La₂PdGe₂ (C2/m, #12) by r2SCAN => energy of formation -1.00 eV/atom
CaZn₄Si₃ (P4/mmm, #123), V_Ca[0], 32 atoms per supercell by r2SCAN+rVV10 => density of states within about 0.4 eV of the Fermi level 0.207 states/eV per atom
Ca₂Pd₉Sb₄ (P3̄m1, #164) by PET-MAD-S 1.6 (machine-learned potential) => energy of formation -0.59 eV/atom
VCoPtPd (I4̄m2, #119), Rh_Co, 1 of 8 replaced by BEEF-vdW (remark: doubtful) => density of states within about 0.4 eV of the Fermi level 1.029 states/eV per atom, spin polarisation near the Fermi level -44.73 %, net spin moment of the cell 3.327 μB, largest spin moment on one atom 1.425 μB
NiSi2 (Fm-3m), Re substituting for Ni, 1 in 8 by PBEsol => density of states within about 0.4 eV of the Fermi level 0.284 states/eV per atom
Cs₂LaAgI₆, slab model of the (101̄0) surface, thickness ≈ 7 Å, Cl substituted for the outermost I by HSEsol => calculated band gap 3.89 eV
L21 TiMn₂Al by PBEsol => net moment 0.74 μB/atom
Ga₃Al₄BN₈ (Cm, #8), V_N[0] (site 2 of 6), vs. pure elements, 48 atoms/cell by PET-OMat-S (machine-learned potential) => defect formation energy 2.77 eV
RuAl2 (Fddd), (010) surface, 8.0 Å film by HSE06 => calculated band gap 0.00 eV; vs experiment: bulk RuAl2 (Fddd): band gap 0.3 eV (polycrystal, 95% dense, Arrhenius fit of resistivity above 500 K)
Au₈Al(101) surface (I4/mmm, #139), t_film = 7.2 Å by PBEsol => mean distance to the nearest neighbour 2.686 Å, distance between the film's outermost nuclei 5.647 Å, shortest distance between two atoms 2.625 Å
MgZn₂O₃ (Pm, #6), V_O[0] (site 2 of 6), 24 atoms per supercell by PBEsol => calculated widest gap near the Fermi level 1.662 eV, calculated gap between filled and empty levels 1.662 eV; vs experiment: MgZn2O3 (alloy, P63mc): band gap 3.99 eV (film, optical transmission)
Hf2ZrSn2Se10 (P-3m1) by DD-RSH-CAM => calculated widest gap near the Fermi level 1.162 eV, calculated gap between filled and empty levels 1.162 eV
Co2NiCu (R3m) by SevenNet-0 (machine-learned potential) => lowest optical phonon at the zone centre (negative if imaginary) 63.06 cm⁻¹
Nb₆Mo₅Rh (C2/m, #12) by LDA => density of states within about 0.4 eV of the Fermi level 0.618 states/eV per atom
Ta₆Ir₅Ru₃Al₂ (I4mm, #107) by optB86b-vdW (remark: doubtful: it includes the strain energy of another functional's geometry) => energy of formation -0.59 eV/atom
BaNi₃P₂(100) surface (C2/m, #12), t_film = 6.6 Å by WC (remark: doubtful: it includes the strain energy of another functional's geometry) => surface energy 1.16 J/m2
RuRhZnSn (F-43m), (110) surface, 6.5 Å film by r2SCAN+rVV10 => work function 4.72 eV
RuWO₅ (Pmma, #51) by HSEsol (remark: doubtful: the average over energy may be far from the value at the Fermi level itself, and can even change the other way) => density of states within about 0.4 eV of the Fermi level 0.126 states/eV per atom
MgSc3Fe8 (R3m) by PBEsol => density of states within about 0.4 eV of the Fermi level 0.905 states/eV per atom, spin polarisation near the Fermi level -2.30 %, largest spin moment on one atom 1.607 μB
VSn₂PtSe₈ (P2/m, #10), Bi_Se (next to 1 Pt and 2 Sn), 1 of 16 replaced by r2SCAN+D3(BJ) => substitution energy 0.84 eV
Mg₂IrSi₂ (P4/mbm, #127), V_Si[0], vs. pure elements, 40 atoms/cell by r2SCAN => defect formation energy 2.69 eV
Pt₅PdCu₆ (P2/m, #10) by PBEsol => density of states within about 0.4 eV of the Fermi level 1.058 states/eV per atom, shear modulus (Hill average) 67.59 GPa, Young's modulus (Hill average) 183.9 GPa, Poisson's ratio (Hill average) 0.360, longitudinal speed of sound in a polycrystal 4.497 km/s, transverse speed of sound in a polycrystal 2.101 km/s
TiSi₂ (titanium disilicide) (P3₂12, #153), Sn_Ti, 1 of 9 replaced by HSE06 => density of states within about 0.4 eV of the Fermi level 0.283 states/eV per atom
VSe (vanadium(II) selenide) (Cmcm, #63), Pt_V, 1 of 16 replaced by r2SCAN+D3(BJ) (remark: doubtful) => net spin moment of the cell 5 μB, largest spin moment on one atom 2.564 μB
HfMn₄In (F4̄3m, #216) by r2SCAN+rVV10 => density of states within about 0.4 eV of the Fermi level 0.610 states/eV per atom, spin polarisation near the Fermi level -6.13 %, largest spin moment on one atom 3.610 μB
φ-AgIn₂ (I4/mcm, #140), Hg_In, 1 of 16 replaced by r2SCAN => density of states within about 0.4 eV of the Fermi level 0.356 states/eV per atom
La₂Mn₂O₃Se₂(100) surface (I4/mmm, #139), t_film = 4.0 Å by r2SCAN (remark: not the ground state) => calculated band gap 1.48 eV; vs experiment: bulk La2Mn2O3Se2 (I4/mmm): optical gap 1.56 eV (single crystal, dark exciton)
NiSn₄ (Ccce, #68) by r2SCAN => calculated band gap 0.00 eV
RhAgAuZn₃ (I4/mmm, #139) by HSE06 => density of states within about 0.4 eV of the Fermi level 0.207 states/eV per atom, shear modulus (Hill average) 45.92 GPa, Young's modulus (Hill average) 122.2 GPa, highest zone-centre vibration of the computed cell 240.2 cm⁻¹, Poisson's ratio (Hill average) 0.331, longitudinal speed of sound in a polycrystal 4.048 km/s
ordered AuCu₂Mg₀.₅Zn₀.₅ (C222, #21) by PET-MAD-S 1.6 (machine-learned potential) => energy of formation -0.17 eV/atom
LaAuN(100) surface (P4/nmm, #129), t_film = 3.6 Å by HSE06 => work function 2.11 eV
Mo2Ru5 (R-3m), Au substituting for Ru (site 3 of 3), 20% Au by PBEsol => density of states within about 0.4 eV of the Fermi level 0.941 states/eV per atom